First-principles data

Calculations on zinc-blende AlP in F-43m (-3% biaxial strain in the (001) plane) with PBEsol yield a calculated lowest direct band-gap energy E_dir of 3.211 eV. When unstrained AlP (F-43m) is measured, the smallest direct gap is 3.6 eV (298 K). With GW (G₀W₀@PBE), we obtain for SiC in P3m1 a calculated lowest direct band-gap energy E_dir of 3.843 eV. When SiC (cubic, F-43m) is measured, the smallest direct gap is 6.0 eV (300 K). With HSE06, we obtain for ZnS in F-43m (with the lattice vectors of ZnSe) a calculated lowest direct band-gap energy E_dir of 2.746 eV. In experiments on unstrained ZnS (β, F-43m), the band gap is 3.54 eV (300 K). With PBE0@PBE, we obtain for YSeH in P-6m2 (ε_[11-20] = +1.6%, uniaxial) a calculated lowest direct band-gap energy E_dir of 3.332 eV. With revPBE, we obtain for sinoite (Si2N2O) (+3% [010] uniaxial strain, lateral dimensions fixed) a calculated lowest direct band-gap energy E_dir of 5.065 eV. With HSE06@PBE, we obtain for lonsdaleite Si (+1% biaxial strain parallel to (0001)) a calculated lowest direct band-gap energy E_dir of 1.492 eV. As measured, unstrained Si (phase not stated) has a smallest direct gap of 3.4 eV (4.2 K, at Γ point). Calculations on calcite-type CdCO3 (at a pressure of 6 GPa) with PBEsol yield a calculated lowest direct band-gap energy E_dir of 3.900 eV. Calculations on Sr2NCl in R-3m with vdW-DF2 yield a calculated lowest direct band-gap energy E_dir of 1.941 eV. Calculations on ScGaPAs in R3m with GW (G₀W₀@PBEsol) yield a calculated lowest direct band-gap energy E_dir of 1.865 eV. Calculations on BN in F-43m (+1.2% uniaxial strain along [001]) with GW (G₀W₀@PBE) yield a calculated lowest direct band-gap energy E_dir of 10.93 eV. When BN (hexagonal (h-BN), P63/mmc) is measured, the smallest direct gap is 6.4 eV (film, 300 K, photocurrent spectroscopy). With GW (G₀W₀@PBE), we obtain for wurtzite BeO in P6_3mc a calculated lowest direct band-gap energy E_dir of 10.40 eV. In experiments on it, the band gap is 10.63 eV (wurtzite, 77 K, direct). With GLLB-SC, we obtain for rock-salt SrO in Fm-3m (+1% biaxial strain in the (111) plane) a calculated lowest direct band-gap energy E_dir of 6.959 eV. In experiments on unstrained SrO (NaCl type, Fm-3m), the smallest direct gap is 5.79 eV (single crystal, 2 K, direct gap at X point). Calculations on GaAlO3 in R3m (+1% biaxial strain parallel to (0001)) with HSE06@PBE yield a calculated lowest direct band-gap energy E_dir of 3.745 eV. Measurements on GaAlO3 (alloy, R-3c) find a band gap of 6.45 eV (film, XPS energy-loss onset). With PBE0@PBE, we obtain for ordered Ga0.5Al1.5NAs in P-4m2 a calculated lowest direct band-gap energy E_dir of 2.140 eV. Calculations on PbFCl-type SrFCl with PBEsol yield a calculated lowest direct band-gap energy E_dir of 5.727 eV. With HSE06@PBE, we obtain for CaSnN2 in R-3m a calculated lowest direct band-gap energy E_dir of 1.968 eV. With r2SCAN, we obtain for 2H-AgGaO2 a calculated lowest direct band-gap energy E_dir of 2.353 eV. In experiments on AgGaO2 (Pna21), the band gap is 2.2 eV (powder). Calculations on cubic PbF2 with optB88-vdW yield a calculated lowest direct band-gap energy E_dir of 4.499 eV. Experiment gives it a band gap of 5.84 eV (298 K, reflectance). With LDA, we obtain for rhombohedral BaTiO3 in R3m (+3% [0001] uniaxial strain, lateral dimensions fixed) a calculated lowest direct band-gap energy E_dir of 2.712 eV. As measured, unstrained BaTiO3 (tetragonal, P4mm) has a smallest direct gap of 3.13 eV (single crystal, 298 K, from k^2 extrapolation, optical absorption edge). Calculations on RbYS2 in R-3m (-3% biaxial strain parallel to (0001)) with mBJ yield a calculated lowest direct band-gap energy E_dir of 3.673 eV. Calculations on α-GeTe in R3m with PBEsol yield a calculated lowest direct band-gap energy E_dir of 0.440 eV. With PBEsol0, we obtain for rock salt BaS a calculated lowest direct band-gap energy E_dir of 3.811 eV. Experiment gives BaS (Fm-3m) a smallest direct gap of 3.94 eV (NaCl type, single crystal, 2 K, direct gap at X point). Calculations on antifluorite K2S with HSE06 yield a calculated lowest direct band-gap energy E_dir of 3.647 eV. Calculations on rock-salt SrTe in Fm-3m with LDA yield a calculated lowest direct band-gap energy E_dir of 2.249 eV. As measured, it has a smallest direct gap of 3.6 eV (optical spectroscopy).